Computed values

We ran PET-OMat-S+D3(BJ) (machine-learned potential) on SnHfSe4 (Cm) and found that its volume is 25 Å³/atom.
When Ga5InSb6 (R3) (-2% biaxial strain parallel to (0001)) is calculated with HSE06, the volume is 29 Å³/atom.
As measured, Li3TaO4 (C2/c) has a volume of 9.39 Å³/atom (diffraction). We ran HISS on lithium orthotantalate (C2/m) and found that its volume is 9 Å³/atom.
When Cu4NiAl (P4/mmm) is calculated with r²SCAN, the volume is 12 Å³/atom.
When LuKO2 (P6_3/mmc) is calculated with PET-OMAD-S (machine-learned potential), the volume is 15 Å³/atom.
In experiments on BiSI (Pnma), the volume is 29.62 Å³/atom (diffraction). When bismuth sulfide iodide (P2_1/m) is calculated with SCAN+rVV10, the volume is 35 Å³/atom.
When PdCo4Ni (P2/m) is calculated with PBEsol, the volume is 11 Å³/atom.
Experiment gives CoHf (Pm-3m) a volume of 15.84 Å³/atom (diffraction). We ran r2SCAN+rVV10 on B2 CoHf (Pm-3m) and found that its volume is 16 Å³/atom.